DFT results

Measurements on undoped YAl3B4O12 (R32) find an optical gap of 7.5 eV (ultraviolet transmission cutoff). We ran DFT-HSE06 on an In_{Al} center in YAB (YAl3B4O12) (substitution level 1/6) and found that its calculated widest gap near the Fermi level is 7.103 eV and its calculated gap between filled and empty levels is 7.103 eV.
When a Co_{Ag} center in AgCu2PS4 (space group Pmn21) (substitution level 1/4) is calculated with HSE12s, the calculated widest gap near the Fermi level is 1.976 eV, the calculated gap between filled and empty levels is 1.976 eV, the net spin moment of the cell is 2 μB and the largest spin moment on one atom is 1.905 μB.